DFT results

Crystal & Space group & System & Method & Remark & Result & measured \\
\hline
BaNi2TiO6 & Ama2 & - & r2SCAN+U & - & density 4.83 g/cm³; energy above competing phases 75 meV/atom & - \\
Ca2YP & P4/nmm & - & r²SCAN & - & density 2.50 g/cm³; energy above competing phases 4 meV/atom; cohesive energy 3.85 eV/atom; states at Fermi level 0.63 per eV per atom & - \\
Cr3Si-type Nb3Si & - & spin-paired calculation & r²SCAN & - & density 7.69 g/cm³; cohesive energy 6.40 eV/atom; states at Fermi level 1.301 per eV per atom & Nb3Si (Ni3P type): density = 7.3 g/cm³ \\
BaCaPb2Sn2 & R-3m & - & r²SCAN & - & energy above competing phases 44 meV/atom; states at Fermi level 0.05 per eV per atom & - \\
Zn4Ge5As6Te & F-43m & - & r²SCAN & - & magnetic moment 0.00 μB/atom & - \\
Cu2V6O15 & P-1 & - & r²SCAN & - & formation energy -2.29 eV/atom & - \\
YNbO3 & Pnma & - & r²SCAN & - & formation energy -3.05 eV/atom & - \\
β-MnO2 & P42/mnm & - & r2SCAN+U & - & density 5.21 g/cm³; energy above competing phases -71 meV/atom & density = 5.118 g/cm³ (pyrolusite (β), 298 K) \\
CrRu2Ir & Cmcm & - & r²SCAN & - & largest atomic moment 2.40 μB; magnetisation 0.17 T; size of the spin polarisation at Fermi level 1 %; lead of parallel spins over the best other order 60 meV per magnetic atom & - \\
AlIr(OH)6 & P21 & - & HSE06 & - & calculated band gap 4.70 eV & - \\
TiNbFe4Sn2 & P4/mmm & (1 0 0) facet & r²SCAN & - & surface energy 1.68 J/m2 & - \\
RhAs & Pnma & - & r2SCAN+rVV10 & - & formation energy -0.54 eV/atom & - \\
CoCr3Te6 & P-31m & - & r²SCAN & - & formation energy -0.34 eV/atom & - \\
NbRuWTe6 & P-1 & - & r2SCAN+rVV10 & - & formation energy -0.34 eV/atom & - \\
VCo3Be2 & Cmcm & - & r²SCAN & - & bulk modulus 194 GPa & - \\
PdF4 & Fdd2 & (0 1 1) facet & r²SCAN & may be polar & surface energy 0.39 J/m2 & - \\
MgSc2WTe6 & P-1 & - & r2SCAN+rVV10 & - & formation energy -0.91 eV/atom & - \\
Tl2MoSe4 & P31m & - & r²SCAN & - & magnetic moment 0.00 μB/atom & - \\
RbScS2 & R-3m & - & r2SCAN+rVV10 & - & volume 24.0 Å³/atom & volume = 23.98 Å³/atom (293 K, diffraction) \\
ordered Mg0.25Zn0.75S & C2 & - & HSE06 & - & calculated least direct gap 3.02 eV & Mg0.25Zn0.75S (alloy, P63mc): band gap = 3.95 eV (film, 300 K, optical transmission) \\
CaMo3P & I4/mmm & - & r²SCAN & - & density 6.72 g/cm³; energy above competing phases 294 meV/atom; cohesive energy 4.72 eV/atom; states at Fermi level 0.69 per eV per atom & - \\
Hf2Co3As & P63/mmc & - & r²SCAN & - & density 12.34 g/cm³; energy above competing phases 122 meV/atom; cohesive energy 5.40 eV/atom; states at Fermi level 0.51 per eV per atom & - \\
Mg4HfN4 & P-1 & - & r²SCAN & - & formation energy -1.15 eV/atom & - \\
BiHg3SeS3Br & P6_3mc & - & r2SCAN+rVV10 & - & energy above competing phases 45 meV/atom & - \\